Computed values

MACE-MPA-0 (machine-learned potential) gives TiGeSi (space group P2) (at 8 GPa) a mean atomic volume of 14.3 A^3/atom.
When PbSnO3 (Fd-3m) at ambient pressure is measured, the volume is 15.39 Å³/atom (diffraction). r²SCAN gives cubic perovskite lead metastannate (external pressure of 9 GPa) a mean atomic volume of 12.8 A^3/atom.
rev-vdW-DF2 predicts that AlPTe₄ (space group I222) has a mean atomic volume of 32.3 A^3/atom.
Experiment gives MgCu2 (Fd-3m) at ambient pressure a volume of 14.42 Å³/atom (diffraction). GGA-PBE gives MgCu2 (space group Fd-3m) (at 10 GPa) a mean atomic volume of 13.3 A^3/atom.
GGA-PBEsol predicts that GaAlO₃ (space group R3c) (biaxially strained by +0.75% in the (10-10) plane) has a mean atomic volume of 9.2 A^3/atom.
In experiments on SrPd2P2 (I4/mmm), the volume is 17.48 Å³/atom (diffraction). GGA-PBEsol predicts that SrPd₂P₂ (space group I4/mmm) has a mean atomic volume of 17.2 A^3/atom.
r²SCAN gives HfZrSi₂O₈ (space group Cm) a mean atomic volume of 11.6 A^3/atom.
GGA-PBE gives Ga₃N₂P (space group P3m1) (biaxially strained by -3% in the (0001) plane) a mean atomic volume of 14.2 A^3/atom.
PET-OMat-S (machine-learned potential) predicts that Ba₄Y₂ScSbSe₁₀ (space group Cm) has a mean atomic volume of 30.9 A^3/atom.
LDA predicts that Ga₂PN (space group Ima2) (ordered variant in Ima2) has a mean atomic volume of 15.3 A^3/atom.
SevenNet-0 (machine-learned potential) gives Pb₃ZrSn₂O₉ (space group Cmmm) a mean atomic volume of 14.4 A^3/atom.
GGA-PBE predicts that RuCoNi₂Si₈ (space group P2/m) (external pressure of 2.5 GPa) has a mean atomic volume of 13.4 A^3/atom.
r²SCAN gives Hf₅Ge₃ (space group P6₃/mcm) (biaxially strained by -1.5% in the (10-10) plane) a mean atomic volume of 18.5 A^3/atom.
In experiments on LaCu2 (P6/mmm), the volume is 20.81 Å³/atom (diffraction). MS2 gives LaCu₂ (space group P6/mmm) a mean atomic volume of 20.2 A^3/atom.
GGA-PBEsol predicts that PdNi₆Al (space group P4/mmm) has a mean atomic volume of 11.2 A^3/atom.
Experiment gives CoSO4 (Pnma) at ambient pressure a volume of 11.45 Å³/atom (diffraction). PET-OMat-S (machine-learned potential) predicts that cobalt sulfate (CoSO₄) (space group Cmcm) (external pressure of 4.5 GPa) has a mean atomic volume of 10.9 A^3/atom.